tetragonal Ag2InGaTe4 [No. 82], temperature: 300
functional: r²SCAN
highest principal lattice thermal conductivity (LTC) at room temperature from an r2SCAN phonon BTE calculation: 1.68 W/(m·K)
isotopically pure average lattice thermal conductivity at room temperature (r2SCAN, BTE): 1.68 W/(m·K)
4ph scattering rate Γ_4ph normalised by the total rate for heat-carrying modes at room temperature (BTE with r2SCAN force constants): 26.0 %
thermal-conductivity-weighted median phonon mean free path at room temperature from r2SCAN BTE calculations: 104.5 nm
lattice thermal conductivity along the a axis at room temperature from the Boltzmann transport equation with r2SCAN: 1.68 W/(m·K)
lattice thermal conductivity along the b axis at room temperature (BTE, r2SCAN): 1.68 W/(m·K)

antifluorite Ca2Si, temperature: 300
functional: r²SCAN
highest principal lattice thermal conductivity (LTC) at room temperature from an r2SCAN phonon BTE calculation: 9.00 W/(m·K)
isotopically pure average lattice thermal conductivity at room temperature (r2SCAN, BTE): 9.22 W/(m·K)
r2SCAN four-phonon scattering fraction for heat-carrying modes at room temperature: 5 %
thermal-conductivity-weighted median phonon mean free path at room temperature from r2SCAN BTE calculations: 38.8 nm
lattice thermal conductivity along the a axis at room temperature from the Boltzmann transport equation with r2SCAN: 9.00 W/(m·K)
lattice thermal conductivity along the b axis at room temperature (BTE, r2SCAN): 9.00 W/(m·K)

tetragonal Cu2ZnTiTe4 [No. 111], temperature: 300
functional: r²SCAN
highest principal lattice thermal conductivity (LTC) at room temperature from an r2SCAN phonon BTE calculation: 5.05 W/(m·K)
isotopically pure average lattice thermal conductivity at room temperature (r2SCAN, BTE): 5.16 W/(m·K)
4ph scattering rate Γ_4ph normalised by the total rate for heat-carrying modes at room temperature (BTE with r2SCAN force constants): 11.5 %
thermal-conductivity-weighted median phonon mean free path at room temperature from r2SCAN BTE calculations: 88.5 nm
lattice thermal conductivity along the a axis at room temperature from the Boltzmann transport equation with r2SCAN: 5.05 W/(m·K)
lattice thermal conductivity along the b axis at room temperature (BTE, r2SCAN): 5.05 W/(m·K)

sulvanite Cu3VS4, temperature: 300
functional: r²SCAN
highest principal lattice thermal conductivity (LTC) at room temperature from an r2SCAN phonon BTE calculation: 8.72 W/(m·K)
isotopically pure average lattice thermal conductivity at room temperature (r2SCAN, BTE): 8.81 W/(m·K)
4ph scattering rate Γ_4ph normalised by the total rate for heat-carrying modes at room temperature (BTE with r2SCAN force constants): 12.1 %
thermal-conductivity-weighted median phonon mean free path at room temperature from r2SCAN BTE calculations: 116.7 nm
lattice thermal conductivity along the a axis at room temperature from the Boltzmann transport equation with r2SCAN: 8.72 W/(m·K)
lattice thermal conductivity along the b axis at room temperature (BTE, r2SCAN): 8.72 W/(m·K)

chalcopyrite ZnSiP2 [No. 122], temperature: 300, grain: 20
functional: r²SCAN
highest principal lattice thermal conductivity (LTC) at room temperature from an r2SCAN phonon BTE calculation: 27.88 W/(m·K)
isotopically pure average lattice thermal conductivity at room temperature (r2SCAN, BTE): 28.60 W/(m·K)
4ph scattering rate Γ_4ph normalised by the total rate for heat-carrying modes at room temperature (BTE with r2SCAN force constants): 6.0 %
thermal-conductivity-weighted median phonon mean free path at room temperature from r2SCAN BTE calculations: 516.7 nm
lattice thermal conductivity along the a axis at room temperature from the Boltzmann transport equation with r2SCAN: 27.52 W/(m·K)
lattice thermal conductivity along the b axis at room temperature (BTE, r2SCAN): 27.52 W/(m·K)

zinc-blende MgSe, temperature: 300
functional: r²SCAN
highest principal lattice thermal conductivity (LTC) at room temperature from an r2SCAN phonon BTE calculation: 26.93 W/(m·K)
isotopically pure average lattice thermal conductivity at room temperature (r2SCAN, BTE): 29.90 W/(m·K)
4ph scattering rate Γ_4ph normalised by the total rate for heat-carrying modes at room temperature (BTE with r2SCAN force constants): 15.6 %
thermal-conductivity-weighted median phonon mean free path at room temperature from r2SCAN BTE calculations: 88.6 nm
lattice thermal conductivity along the a axis at room temperature from the Boltzmann transport equation with r2SCAN: 26.93 W/(m·K)
lattice thermal conductivity along the b axis at room temperature (BTE, r2SCAN): 26.93 W/(m·K)

tetragonal BaSe3 [No. 113], temperature: 300
functional: r²SCAN+rVV10
highest principal lattice thermal conductivity (LTC) at room temperature from an r2SCAN phonon BTE calculation: 1.34 W/(m·K)
isotopically pure average lattice thermal conductivity at room temperature (r2SCAN, BTE): 1.33 W/(m·K)
4ph scattering rate Γ_4ph normalised by the total rate for heat-carrying modes at room temperature (BTE with r2SCAN force constants): 6.9 %
thermal-conductivity-weighted median phonon mean free path at room temperature from r2SCAN BTE calculations: 15.3 nm
lattice thermal conductivity along the a axis at room temperature from the Boltzmann transport equation with r2SCAN: 1.34 W/(m·K)
lattice thermal conductivity along the b axis at room temperature (BTE, r2SCAN): 1.34 W/(m·K)
lab value: thermal conductivity = 1.07 W/(m K) (polycrystal, 295 K, total thermal conductivity of a semiconductor)

Ge2SeS [R3m], temperature: 300
functional: r²SCAN+rVV10
highest principal lattice thermal conductivity (LTC) at room temperature from an r2SCAN phonon BTE calculation: 7.25 W/(m·K)
isotopically pure average lattice thermal conductivity at room temperature (r2SCAN, BTE): 5.35 W/(m·K)
4ph scattering rate Γ_4ph normalised by the total rate for heat-carrying modes at room temperature (BTE with r2SCAN force constants): 5.0 %
thermal-conductivity-weighted median phonon mean free path at room temperature from r2SCAN BTE calculations: 29.8 nm
lattice thermal conductivity along the a axis at room temperature from the Boltzmann transport equation with r2SCAN: 7.25 W/(m·K)
lattice thermal conductivity along the b axis at room temperature (BTE, r2SCAN): 7.25 W/(m·K)

trigonal Na3Li3As2 [No. 164]
functional: r²SCAN
highest principal lattice thermal conductivity (LTC) at room temperature from an r2SCAN phonon BTE calculation: 1.99 W/(m·K)

tetragonal Cd4SnAs2Se3 [No. 119], temperature: 300
functional: r²SCAN
highest principal lattice thermal conductivity (LTC) at room temperature from an r2SCAN phonon BTE calculation: 5.87 W/(m·K)
isotopically pure average lattice thermal conductivity at room temperature (r2SCAN, BTE): 5.41 W/(m·K)
r2SCAN four-phonon scattering fraction for heat-carrying modes at room temperature: 31 %
thermal-conductivity-weighted median phonon mean free path at room temperature from r2SCAN BTE calculations: 142.3 nm
lattice thermal conductivity along the a axis at room temperature from the Boltzmann transport equation with r2SCAN: 5.87 W/(m·K)
lattice thermal conductivity along the b axis at room temperature (BTE, r2SCAN): 5.87 W/(m·K)

cubic AlN [No. 216], temperature: 300, grain: 20
functional: r²SCAN
highest principal lattice thermal conductivity (LTC) at room temperature from an r2SCAN phonon BTE calculation: 312.82 W/(m·K)
isotopically pure average lattice thermal conductivity at room temperature (r2SCAN, BTE): 313.17 W/(m·K)
4ph scattering rate Γ_4ph normalised by the total rate for heat-carrying modes at room temperature (BTE with r2SCAN force constants): 2.0 %
thermal-conductivity-weighted median phonon mean free path at room temperature from r2SCAN BTE calculations: 170.0 nm
lattice thermal conductivity along the a axis at room temperature from the Boltzmann transport equation with r2SCAN: 312.82 W/(m·K)
lattice thermal conductivity along the b axis at room temperature (BTE, r2SCAN): 312.82 W/(m·K)
lab value: AlN (hexagonal, P63mc): thermal conductivity = 285 W/(m K)

monoclinic La2CdPdO6 [No. 14]
functional: r²SCAN
highest principal lattice thermal conductivity (LTC) at room temperature from an r2SCAN phonon BTE calculation: 3.15 W/(m·K)